1. LuIn₃ (space group Pm3̄m): PET-OMAD-S (machine-learned potential) volume 23.2 Å^3/atom [measured: volume 23.59 Å³/atom (diffraction)]
2. InAsO4 (space group P3121): DFT (PBEsol) volume 14.9 Å^3/atom
3. MgGeN2 (space group R3m), -0.8% biaxial strain in the (0001) plane: DFT (PBEsol) volume 11.8 Å^3/atom
4. Au (space group Fm-3m): PET-OMAD-S (machine-learned potential) volume 16.9 Å^3/atom [measured: volume 16.88 Å³/atom (293 K, diffraction)]
5. NiO (space group Fm-3m), at 5 GPa: rigid-ion Morse (force field) volume 9.0 Å^3/atom [measured: NiO (Fm-3m) at ambient pressure: volume 9.08 Å³/atom (diffraction)]
6. ordered Ta₀.₅Nb₀.₅N (space group Pmm2), under biaxial strain of +1% in the (001) plane: DFT (PBE) volume 11.1 Å^3/atom
7. ZnIn₂HfO₆ (space group P6̄m2): DFT (PBE) volume 13.2 Å^3/atom
8. La₂NiTiO₆ (space group Fm3̄m): DFT-LDA volume 11.3 Å^3/atom
9. Sn5Ge2Si3 (space group R3m): GFN1-xTB (tight binding) volume 27.9 Å^3/atom
10. La₂Au₄GaSb (space group R3̄m), under biaxial strain of -2.4% in the (101̄0) plane: DFT (PBEsol) volume 22.1 Å^3/atom
11. Ga₂AlP₂Sb (space group P3m1): PBE+D3(BJ) volume 23.0 Å^3/atom
12. BaCoSO (space group Cmcm), in the ferromagnetic phase: DFT (PBEsol) volume 18.3 Å^3/atom